DFT results

ordered Sn0.6Ge0.1Si0.3 (R3m) by HSE06 -> calculated band gap 0.00 eV
Zr3PbO8 (I-42m) by HISS+SOC -> calculated band gap 4.31 eV
BaCaAuP (F-43m) by r2SCAN+D3(BJ) -> calculated band gap 0.74 eV
K2SnH6 (Fm-3m) by DD-r2SCANH -> calculated band gap 3.59 eV
Nb6RhNi (Pm-3) by HSE06 -> calculated band gap 0.00 eV
In2Ga2AlAs5 (Imm2) by evGW0@r2SCAN -> calculated band gap 1.31 eV
NbReS3Se (P3m1) by r2SCAN+D3(BJ) -> calculated band gap 0.00 eV
Cd4HgSeTe4 (Imm2) by HSE06 -> calculated band gap 1.02 eV
MoAu5 (Cmmm) by HSE06 (remark: not the ground state) -> calculated band gap 0.00 eV
LiTaSe3 (R3c) by HISS (remark: doubtful: the cells may differ in a second way, such as a distortion that only some of them made, so their differences needn't come from the stated change) -> calculated band gap 1.51 eV
Mg2Cd2HgTe5 (R3m), at 3 GPa by HSE06 -> calculated band gap 1.49 eV
Ba2CdTe2F2 (P-4m2) by PBE0 -> calculated band gap 3.25 eV
Sr2Ca2Zn2Bi3As (Cm) by HSE06 -> calculated band gap 0.61 eV
AgCd2InS4 (I-42m) by DD-r2SCANH -> calculated band gap 2.12 eV
LuBr2Cl (P1), on the lattice of InBr2Cl by HSE06 -> calculated band gap 5.15 eV
Mo2CSi (P63/mmc), on the lattice of Ti2CSi by HSE12 -> calculated band gap 0.00 eV
cinnabar-type HgSe (P3221), +3% biaxial strain in the (11-20) plane, other dimensions held by DD-r2SCANH -> calculated band gap 1.88 eV [expt.: unstrained HgSe (F-43m): band gap = 0.0 eV (zero-gap material)]
MgZn2SSe2 (P3m1) by HSE06 -> calculated band gap 0.77 eV
MgGa2GeN4 (I-42m) by r2SCAN+rVV10 -> calculated band gap 2.62 eV
Na3Sr2CaAsSb2 (Amm2) by HSE06 -> calculated band gap 1.70 eV
Ba2In2O5 (Ima2), +2.4% uniaxial strain along [100], other dimensions held by B3LYP -> calculated band gap 2.43 eV [expt.: Ba2In2O5 (Ima2): optical gap = 2.94 eV (at an unstated temperature, by diffuse reflectance spectroscopy, on a polycrystal)]
Y3Sc2Ga2N7 (R-3m) by HSE06 -> calculated band gap 1.43 eV
In2GaF5 (I4mm), +2% uniaxial strain along [110] by HSE06 -> calculated band gap 3.38 eV
SiGe3S4Se4 (P1) by r2SCAN+D3(BJ)-ATM -> calculated band gap 2.40 eV
PbPtO4 (P2/m) by r2SCAN-L (remark: doubtful: so small a gap may close between the k-points) -> calculated band gap 0.09 eV
CsNa2BiBr6 (R3), +1.2% biaxial strain in the (0001) plane by HSE06 -> calculated band gap 4.41 eV
Ag3Sb (Pmmn), +1.5% biaxial strain in the (010) plane by HISS+SOC -> calculated band gap 0.00 eV [expt.: unstrained Ag3Sb (phase not stated): band gap = 0 eV (metallic, no gap)]
CdZn3S4 (R3m) by r2SCAN -> calculated band gap 2.06 eV [expt.: Cd0.25Zn0.75S (alloy, P63mc): band gap = 3.2 eV (film, optical absorption)]
SrCaLi2HfSe5 (Cm) by PBEsol -> calculated band gap 0.51 eV
PtAg2Cu3 (P2/m) by r2SCAN+rVV10 -> calculated band gap 0.00 eV
HgInPS (R3m) by B3LYP -> calculated band gap 0.98 eV
Hg2MgZn3S6 (Cm), +4.5% shear strain between [001] and [010] by HSE06 -> calculated band gap 1.79 eV